Calculated properties

## MgCdS2 (space group I-42d)
optB88-vdW results
formation enthalpy: -1.19 eV/atom

## tetragonal Mo2B (space group I4/mcm, #140)
SevenNet-l3i5 (machine-learned potential) results
formation enthalpy: -0.35 eV/atom
lab value: formation enthalpy = -106.8 kJ/mol, or -0.369 eV/atom (tetragonal)

## 2H-WSSe (space group P63mc), +1.8% shear strain between [0001] and [11-20]
GFN1-xTB (tight binding) results
E_strain: 0.270 meV atom⁻¹
stress in shear: 0.266 GPa

## GeTe2O6 (space group P21/c)
MACE-MPA-0 (machine-learned potential) results
atomic volume: 16.0 Å3/atom
lab value: volume = 14.81 Å³/atom (293 K, diffraction)

## BN (space group P-6m2, #187), +3% biaxial strain parallel to (0001)
r²SCAN+rVV10 results
E_strain: 51.31 meV atom⁻¹
average in-plane stress (σxx + σyy)/2 (tensile > 0): 29.66 GPa

## YSc2InN4 (space group P4mm, #99), biaxially strained by -2.25% in the (001) plane, cell otherwise fixed
GGA-PBEsol results
remark: without LO-TO splitting
maximum zone-center phonon frequency (no LO-TO splitting): 615 cm⁻¹

## ordered Hg0.5Zn0.5S (space group P3m1, #156), biaxially strained by +1% in the (10-10) plane, cell otherwise fixed
HSE06@PBE results
computed band gap: 1.37 eV

## ScAlO3 (space group I4/mcm, #140)
HSEsol results
computed band gap: 4.45 eV

## WTe2, ultrathin sheet, -1.6% in-plane uniaxial strain perpendicular to the shortest lattice vector
PW91 results
computed band gap: 1.11 eV

## GaY3N4 (space group P-43m)
GW (G0W0@PBEsol) results
computed lowest direct band-gap energy E_dir: 1.160 eV

## Mn3GaN (space group P4/mmm), -1.5% biaxial strain in the (001) plane
GGA-PBEsol results
remark: not the ground state
average DOS within approximately ±0.4 eV of the Fermi level: 0.922 states/eV per atom
max. atomic spin moment ms: 1.341 μB
E_strain: 7.521 meV atom⁻¹
average in-plane stress (σxx + σyy)/2 (tensile > 0): -7.648 GPa
lab value: unstrained Mn3GaN (cubic, Pm-3m): ordered moment = 2.34 μB (for Mn, 4.2 K)

## NiAs-type AlP (space group P63/mmc, #194), biaxially strained by +1% in the (0001) plane, cell otherwise fixed
GFN1-xTB (tight binding) results
remark: without LO-TO splitting
maximum zone-center phonon frequency (no LO-TO splitting): 267 cm⁻¹

## MgCo2O3 (space group Cmc21, #36)
GGA-PBEsol results
max. atomic spin moment ms: 2.528 μB

## TaNb2P3 (space group Cm, #8)
PET-OMat-S (machine-learned potential) results
formation enthalpy: -0.96 eV/atom

## LiCaAuAl (space group F-43m, #216)
SevenNet-l3i5 (machine-learned potential) results
frequency of the lowest Γ-point optical mode (negative values denote imaginary frequencies): 89.54 cm⁻¹

## MnGe3Se3Te (space group P4/mmm, #123)
GGA-PBEsol results
remark: not the ground state
max. atomic spin moment ms: 4.171 μB